Crystal  Symmetry  System  Functional  Remark  Highest Γ-point phonon frequency [cm⁻¹]  experimental value
In₃GaP₃As  Pm  -  r2SCAN  without LO-TO splitting  347  -
sodium ozonide (NaO₃)  P2₁  -  PBEsol  without LO-TO splitting  1066  -
LiCaRuGa3  R3m  -1.5% biaxial strain in the (0001) plane  HSE06  without LO-TO splitting  351  -
Hf₂Ti₂Ru  R3̄m  on the lattice of Ti2Nb2Ru  PBEsol  without LO-TO splitting  302  -
Sn₂GePb₉  P3m1  -  HSE06  without LO-TO splitting  174  -
Ag₂CdSiS₄  Pmn2₁  +2.4% shear strain between [010] and [100]  r2SCAN  without LO-TO splitting  520  -
Ru₅Cu  P6̄2m  -  PET-MAD-S 1.6 (machine-learned potential)  without LO-TO splitting  253  -
Bi₄P₂S₃  P3̄m1  on the lattice of Bi4As2S3  LDA  without LO-TO splitting  260  -
Sc₂InAlN₄  Pm  -  SevenNet-l3i5 (machine-learned potential)  without LO-TO splitting  643  -
TiNiCo₅  P4/mmm  on the lattice of TiNiPt5  r2SCAN  doubtful; without LO-TO splitting  248  -
Ti₂TaNb₃  Cmmm  on the lattice of Ti2TaMo3  r2SCAN  without LO-TO splitting  242  -
ZnGePAs  R3m  at 2 GPa  LDA  without LO-TO splitting  384  -
AlB6N4P3  R3m  +1.5% biaxial strain in the (0001) plane  r2SCAN  without LO-TO splitting  1156  -
HfZrSnSe₆  P312  -1.5% biaxial strain in the (0001) plane, other dimensions held  PET-OMat-S+D3(BJ) (machine-learned potential)  without LO-TO splitting  245  -
W3MoS3Se5  P3m1  +1% biaxial strain in the (0001) plane  rVV10  without LO-TO splitting  390  -
Cu₂GaAl₃  P4̄m2  -  PBEsol  without LO-TO splitting  316  -
MgPb₅SSe₅  P2/m  +4.5% biaxial strain in the (001) plane, other dimensions held  PBEsol  without LO-TO splitting  191  -
LaAg2Al2  I4/mmm  -  vdW-DF3-opt2  without LO-TO splitting  344  -
In3Ga3PAs5  Pmm2  -  PET-OMAD-S (machine-learned potential)  without LO-TO splitting  319  -
KNa2BiBr6  R3  -0.8% biaxial strain in the (0001) plane  HSE06  without LO-TO splitting  165  -
CdZn₃Se₂Te₂  R3m  -  HSE06  without LO-TO splitting  222  -
MgGa₂Te₄  P4̄2m  -  PBEsol+D3  without LO-TO splitting  294  -
Cu3N  Pm-3m  +2.4% biaxial strain in the (110) plane  PBEsol+U  without LO-TO splitting  694  Cu3N (cubic anti-ReO3, Pm-3m): highest zone-centre phonon 629.1 cm⁻¹ (film, FTIR reflectivity and transmissivity)
B₅N₄P  I4̄  +0.8% uniaxial strain along [001]  PBEsol  without LO-TO splitting  1047  -
Mn₂CoGa  F4̄3m  +0.8% biaxial strain in the (111) plane  SevenNet-l3i5 (machine-learned potential)  without LO-TO splitting  219  -
Co₈N  Fm3̄m  +4.5% shear strain between [001] and [110]  r2SCAN  without LO-TO splitting  524  -
GaB₃As₄  R3m  at 10 GPa  PET-MAD-S 1.6 (machine-learned potential)  without LO-TO splitting  719  -
MgTiGa₂  P4/mmm  +1.6% uniaxial strain along [001]  PET-OMAD-S (machine-learned potential)  without LO-TO splitting  309  -
AgCuAl₂S₄  I4̄2m  -  PET-OMAD-S (machine-learned potential)  without LO-TO splitting  443  -
D022 tantalum trialuminide  I4/mmm  +1.5% shear strain between [100] and [001]  HSE06  without LO-TO splitting  364  -
Sn₂TaSe₄Te₂  C2/m  -0.5% biaxial strain in the (001) plane  r²SCAN+D3(BJ)  without LO-TO splitting  218  -
In₄NSb₃  R3m  -  PET-OMAD-S (machine-learned potential)  without LO-TO splitting  485  -